Computed values

When neutral Cu on the Ge site (Cu_Ge) in CuGeF6 in P-1 (vs. pure elements, 32 atoms/cell) is calculated with SevenNet-l3i5 (machine-learned potential), the defect formation enthalpy ΔHf is 5.8 eV.

We ran SevenNet-l3i5+D3(BJ) (machine-learned potential) on In2Se3S2 in Cm and found that its E_f is -0.3 eV atom⁻¹.

We ran MACE-MPA-0 (machine-learned potential) on a substitutional Mn atom (Mn_Ag) in hexagonal close-packed Ag (1 of 36 replaced) and found that its substitution energy is 0.6 eV.

We ran PBEsol+DMFT on PbCo2F6 in P-31m and found that its largest persistent d-electron local moment in the paramagnet is 2.923 μ_B and its largest instantaneous d-shell moment m_inst is 2.936 μ_B.

We ran DFT-PBEsol on an In atom occupying an Al lattice site (In_Al) (3-fold site) in IrAl3 in P63/mmc (16.7% In doping) and found that its DOS near EF (about ±0.4 eV) is 0.254 states/eV per atom.

We ran DFT-HSE06 on Hg substituting for Ga in GaBAs2 in I-42d (1 in 16) and found that its calculated max. energy gap near EF is 1.338 eV and its calculated electronic gap between occupied and empty levels is 0.000 eV.

We ran DFT-HSE06 on BiSO3F (110) in P21/m (7.6 Å thick layer) and found that its E_vac − E_CBM is 2.5 eV.

When a neutral Rh vacancy in RuRhAl2 in Fm-3m (32-atom cell, from the pure elements) is calculated with r²SCAN-L (remark: doubtful: it includes the strain energy of another functional's geometry), the defect formation enthalpy ΔHf is 2.8 eV.

We ran DFT-HSE06 on Ba2Sr2PbTe5 in Amm2 and found that its E_f is -1.7 eV atom⁻¹.

We ran GW (G0W0@PBEsol) on a Ga atom occupying an In lattice site (Ga_In) in Ba2In2O5 in C2/m (1 of 8 replaced) and found that its calculated max. energy gap near EF is 3.054 eV and its calculated electronic gap between occupied and empty levels is 3.054 eV. In experiments on Ba2In2O5 (Ima2), the optical gap is 2.94 eV (at an unstated temperature, by diffuse reflectance spectroscopy, on a polycrystal).

We ran vdW-DF-cx on Pd7In (100) in I4/mmm (7.8 Å thick layer) and found that its DOS near EF (about ±0.2 eV) is 1.320 states/eV per atom.

When an Ag atom occupying a Zr lattice site (Ag_Zr) in orthorhombic SrZrO3 in Pnma (1 of 8 replaced) is calculated with DFT-r2SCAN (remark: doubtful), the net spin magnetic moment per cell is 0.111 μ_B and the maximum atom-resolved spin moment is 0.043 μ_B.

When neutral interstitial F (F_i) in Na3BS3 in C2/c (vs. pure elements, 28 atoms/cell) is calculated with DFT-r2SCAN, the defect formation enthalpy ΔHf is -1.8 eV.

When a Si atom occupying a Ge lattice site (Si_Ge) (site 1 of 3) in La2Pd3AgGe4 in C222 (1 of 12 replaced) is calculated with DFT-r2SCAN, the length of lattice vector a is 6.196 Å, the b lattice parameter is 6.218 Å, the cell length c is 10.24 Å, the ⟨dNN⟩ (dopant site, 4-fold coordination) is 2.446 Å and the atomic volume change ΔΩ/Ω0 is -0.519 %.

When GeS2 in Pc is calculated with DFT-HSE06, the calculated max. energy gap near EF is 3.561 eV and the calculated electronic gap between occupied and empty levels is 3.561 eV. Experiment gives GeS2 (amorphous) an optical gap of 3.07 eV.

When chalcopyrite ZnSnP2 in I-42d is calculated with DD-PBE0, the calculated max. energy gap near EF is 1.281 eV and the calculated electronic gap between occupied and empty levels is 1.281 eV. In experiments on it, the band gap is 1.66 eV (298 K, direct).

When the (10-10) surface of alpha-UO3 in P-3m1 (19.5 Å film) is calculated with PBEsol+U (remark: doubtful: it includes the strain energy of another functional's geometry), the surface energy σ is 0.6 J m-2.

We ran DD-PBE0 on a Pd atom occupying an Al lattice site (Pd_Al) in YAP (YAlO3) (12.5% Pd doping) (remark: doubtful) and found that its calculated max. energy gap near EF is 3.352 eV.

When ordered Cd0.8Hg0.2S0.8Te0.2 (010) in Cm (6.3 Å thick layer) is calculated with HISS (remark: doubtful: it includes the strain energy of another functional's geometry), the surface energy σ is 0.4 J m-2.

When a neutral S vacancy (V_S) in NaMgSO4F in C2/c (32 atoms/cell) is calculated with DFT-PBEsol, the net spin magnetic moment per cell is 6 μ_B, the maximum atom-resolved spin moment is 1.242 μ_B and the median optical transition energy is 9.355 eV.

We ran DFT-HSE06 on NbRhAl2 (110) in P4/mmm (10.4 Å thick layer) (remark: doubtful: it includes the strain energy of another functional's geometry) and found that its surface energy σ is 2.1 J m-2.

We ran AM05 on neutral Ti on the Bi site (Ti_Bi) in Ti4BiN2S in P-6m2 (vs. pure elements, 32 atoms/cell) (remark: doubtful: it includes the strain energy of another functional's geometry) and found that its defect formation enthalpy ΔHf is 0.3 eV.

We ran MACE-MPA-0 (machine-learned potential) on NaSr2O6I in Fm-3m and found that its volume is 14 Å³/atom.

When Sr2PdIn2Sn4 in I4/mmm is calculated with DFT-PBEsol, the E_f is -0.5 eV atom⁻¹.

When a Mn atom occupying a vanadium lattice site (Mn_V) in ScV2B6 in P6/mmm (1 of 12 replaced) is calculated with r²SCAN+rVV10 (remark: doubtful: the cells may be in different spin or electronic states, so their differences needn't come from the stated change), the DOS near EF (about ±0.4 eV) is 0.242 states/eV per atom.

When a Si atom occupying a Ga lattice site (Si_Ga) (5-fold site) in La2ZnGa3Al4 in P-4m2 (1 of 12 replaced) is calculated with HISS, the DOS near EF (about ±0.4 eV) is 0.332 states/eV per atom.

When Al substituting for W in 2H-WSe2 in P63/mmc (1 in 8) is calculated with r²SCAN-L, the calculated max. energy gap near EF is 0.722 eV and the calculated electronic gap between occupied and empty levels is 0.000 eV. Experiment gives undoped WSe2 (2H, P63/mmc) a band gap of 1.2 eV.

We ran DFT-r2SCAN on a neutral H vacancy (site 2 of 2) in Sr2NiH5 in I4mm (32-atom cell) (remark: doubtful: the cells may be in different spin or electronic states, so their differences needn't come from the stated change) and found that its DOS near EF (about ±0.4 eV) is 0.081 states/eV per atom.

We ran DFT-r2SCAN on neutral Mg on the Pt site (Mg_Pt) in SrMgPt2Sn in I-4m2 (25 atoms/cell) and found that its average nearest-neighbor outward relaxation at the defect site is 0.069 Å and its max. displacement of host atoms is 0.162 Å.

When BaAu2VSe4 in I222 is calculated with DFT-PBEsol, the volume is 26 Å³/atom.

When Eu2H3Br in P-3m1 is calculated with HSEsol, the calculated energy band gap is 0.8 eV.

We ran DFT-r2SCAN on a Si atom occupying a Ge lattice site (Si_Ge) in ZrCuGe in I4/mmm (1 of 10 replaced) and found that its length of lattice vector a is 3.796 Å, its cell length c is 13.53 Å, its ⟨dNN⟩ (dopant site, 9-fold coordination) is 2.631 Å and its atomic volume change ΔΩ/Ω0 is -0.457 %.